When triclinic Lu5Cr3O12 (P1) is calculated with r2SCAN+U (remark: the magnetic order is undecided), the net spin moment is 0.45 μ_B/atom.

We ran PBEsol+U+V (U and V by linear response) on MnSO4 (Pmn21) and found that its highest PBEsol+U+V on-site magnetic moment is 4.26 Bohr magnetons.

We ran r2SCAN on RbLi2BO3 (R32) and found that its net spin moment is 0.00 μ_B/atom.

We ran r2SCAN+U on triclinic Na4Co3O8 (P1) and found that its ρ is 4.05 g/cc and its energy relative to competing phases is 216 meV/atom.

When trigonal NaNiInF6 (P312) is calculated with r2SCAN+U (remark: the magnetic order is undecided), the net spin moment is 0.22 μ_B/atom.

We ran r2SCAN on Mo3B (Cmcm) and found that its K0 is 291 GPa.

We ran r2SCAN on orthorhombic EuRe2B6 (Immm) and found that its shear modulus μ is 157 GPa and its Young's modulus E is 392 GPa.

When orthorhombic Cs2PdBr3Cl (Amm2) is calculated with the RPA on the volume (on PBEsol's orbitals), the volume in the random-phase approximation is 39.49 Å^3/atom.

When NiAs-type VS (P63/mmc) is calculated with PBE, the net spin moment is 0.00 μ_B/atom.

We ran PBEsol on trigonal W2Mo2TcN3 (P3m1) and found that its formation energy per atom is -0.43 eV/atom.

When monoclinic HfTiMn4Rh6 (C2/m) is calculated with PBE, the formation energy per atom is -0.46 eV/atom.

In the lab, K2ZnS2 (Ibam) shows a band gap of 3.9 eV (powder, diffuse reflectance). We ran HSEsol on K2ZnS2 (Ibam) and found that its calculated direct band gap is 3.78 eV, its ρ is 2.70 g/cc and its energy relative to competing phases is -46 meV/atom.

When monoclinic yttrium oxide is calculated with DD-r2SCANH with spin-orbit coupling, the bandgap difference (lowest direct − fundamental, DD-r2SCANH) is 0.21 eV.

When Rb2CoPtF6 (Fm-3m) is calculated with r2SCAN+U, the calculated direct band gap is 2.40 eV.

We ran r2SCAN on NiPd2F6 (P42/mnm) and found that its largest altermagnetic band splitting is 0.19 eV, its avg. altermagnetic splitting ΔE_avg is 0.043 eV and its altermagnetic (AM) stabilisation energy ΔE = min(E_non-AM) − min(EAM) is 7.5 meV per magnetic atom.

When Mg2Co5BeB2 (P4/mbm) is calculated with r2SCAN, the V/N is 9.9 Å^3/atom.

We ran r2SCAN+U on monoclinic Cs2NiO3 (C2/c) and found that its formation energy per atom is -1.12 eV/atom.

We ran r2SCAN+U on CsAgTiF7 (Cmcm) and found that its V/N is 17.3 Å^3/atom.

We ran an optimally tuned hybrid on orthorhombic CaB4O7 (calcium tetraborate) (Pnma) and found that its calculated Eg is 10.31 eV.

When monoclinic Ba2PbWO6 (C2/m) is calculated with r2SCAN, the ρ is 7.83 g/cc, the energy relative to competing phases is 62 meV/atom and the E_coh is 5.74 eV/atom.

When tetragonal CaIrP (I41md) is calculated with r2SCAN, the formation energy per atom is -1.07 eV/atom.

When KFe4O7 (P312) (element: K) is calculated with the filling of voids (a learned potential's choice of filling), the potassium atoms accommodated per host formula unit is 1.

We ran r2SCAN+rVV10 on monoclinic LiGa2IBr6 (P21) and found that its net spin moment is 0.00 μ_B/atom.

We ran PBE on tetragonal VSi2O6 (P42/mnm) and found that its net spin moment is 0.00 μ_B/atom.